Calculated properties

crystal, symmetry, system, functional, remark, result, expt.
WMoO6, P4cc, -, PBEsol, doubtful, electron effective mass 0.25 electron masses, -
CdHgSTe, "Pmm2, #25", under biaxial strain of -1% in the (001) plane, PBE, -, "energy relative to the unstrained cell 0.893 meV/atom; mean in-plane stress, positive in tension -0.416 GPa", -
RuPtNi₂Al₈, "C2, #5", -, PET-OMAD-S (machine-learned potential), -, volume 15 Å³ per atom, -
KRbAu₂O₄, "Amm2, #38", under biaxial strain of -3% in the (001) plane, PBE+D3, doubtful: it relaxed to a cell whose proportions differ from the given one's by over 8%, volume 19 Å³ per atom, -
Zr₂PbSiO₈, "I4̄m2, #119", -, PBE0@PBE, -, computed smallest direct gap 4.719 eV, -
stishovite (SiO2), P42/mnm, -, PBE0@PBE, -, computed band gap 8.3 eV, "optical gap 8.75 eV (single crystal, 290 K, optical absorption threshold)"
Ti3W3Al2C4, P3m1, -, vdW-DF-cx, -, density of states within about 0.4 eV of the Fermi level 0.382 states/eV per atom, -
TiO2-II, Pbcn, -1.5% biaxial strain in the (001) plane, PBEsol, -, volume 10 Å³ per atom, unstrained TiO2 (P42/mnm): volume 10.39 Å³/atom (diffraction)
ZrSnSSe₃, "P3m1, #156", under biaxial strain of +1.2% in the (0001) plane, r2SCAN+rVV10, -, electron effective mass 0.44 electron masses, -
SnGe₃, "P4̄m2, #115", under biaxial strain of +1% in the (100) plane, GFN1-xTB (tight binding), -, "energy relative to the unstrained cell 1.814 meV/atom; mean in-plane stress, positive in tension 1.070 GPa", -
tungsten trisulfide, "P4/nmm, #129", -, PBE+D3(BJ), -, formation energy -0.1 eV per atom, -
CdZn₄Se₅, "I4̄m2, #119", applied [110]–[001] shear of +2.25%, PBE, -, mean distance to the nearest neighbour 2.502 Å; shortest distance from Cd to its first shell of neighbours 2.655 Å; longest distance from Cd to its first shell of neighbours 2.664 Å, -
zinc telluride, "F4̄3m, #216", +3.6% biaxial (001) strain at constant perpendicular cell length, LDA, -, electron effective mass 0.07 electron masses, unstrained ZnTe (F-43m): electron mass 0.13 m_e
Mo₁₀Ge₃Si₃, "Fmm2, #42", -, PBE, -, formation energy -0.3 eV per atom, -
TiMo₂CrB₄, "Amm2, #38", under biaxial strain of +2% in the (100) plane, r²SCAN, -, density of states within about 0.2 eV of the Fermi level 0.373 states/eV per atom; spin polarisation near the Fermi level 45.24 %; largest spin moment on one atom 2.155 μB, -
Sb₂AsPO₁₀, "C2, #5", -, PW91, -, computed smallest direct gap 2.180 eV, -